When trigonal Se (P3₂21) is calculated with HSE06 hybrid DFT, the calculated band gap E_g is 2.41 eV. When it is measured, the band gap is 1.74 eV (hexagonal, 300 K, direct).
When Na7Co2O6 (C2/c) is calculated with PBE+D3, the formation energy per atom is -1.31 eV per atom.
We ran B3LYP on cubic Cs₂AgBiBr₆ and found that its a is 11.646 Å. When it is measured, a = 11.29 Å (293 K, powder X-ray diffraction).
We ran revTPSS on Co3O4 (Fd-3m) and found that its formation energy per atom is -1.07 eV per atom. Measurements on it find a formation enthalpy of -891 kJ/mol, or -1.319 eV/atom.
We ran HSE06+D3 on Ca₂ZnSi₂O₇ (P4̄2₁m) and found that its optical dielectric constant is 2.78.
When B20 CrSi is calculated with AM05, the spin moment per Cr atom is 0.00 Bohr magnetons.
When Na₃MoO₄Cl (P4/nmm) (on the r2SCAN structure) is calculated with DD-r2SCANH with spin-orbit coupling, the calculated band gap E_g is 8.13 eV.
We ran rev-vdW-DF2 on rock-salt AgBr (Fm-3m) and found that its transverse optical phonon frequency at the Γ point is 84.8 cm^-1. Experiment gives AgBr (Fm-3m) a zone-centre TO phonon of 80.2 cm⁻¹.
We ran B3LYP on Ag₃CuS₂ (I4₁/amd) and found that its formation energy per atom is -0.19 eV per atom.
When SmAlO₃ (Pnma) is calculated with rVV10, the B_0 is 180 GPa. As measured, SmAlO3 (Pnma) has a bulk modulus of 198 GPa (perovskite, isotropic aggregate).
When phenacite-type Li₂MoO₄ is calculated with PBE0, the calculated lowest direct bandgap is 6.95 eV.
We ran revPBE+D3 on AlB2-type CrB₂ and found that its a is 2.923 Å and its c is 2.992 Å. Experimentally, it has a = 2.973, c = 3.071 Å.
We ran DFT (PBE) on CuMnO₂ (C2/m) and found that its calculated lowest direct bandgap is 0.92 eV.
When PtHg (P4/mmm) is calculated with PBE+D3, the a is 2.988 Å and the c is 3.896 Å. Experiment gives PtHg (P4/mmm) a = 2.971, c = 3.825 Å (diffraction).
We ran HSEsol on ZrSiS (P4/nmm) (remark: the same as without the splitting, since it is a metal in HSEsol) and found that its highest Γ phonon frequency (with NAC) is 355 cm^-1.
We ran PBE0 on SbSBr (Pnma) and found that its formation energy per atom is -0.47 eV per atom.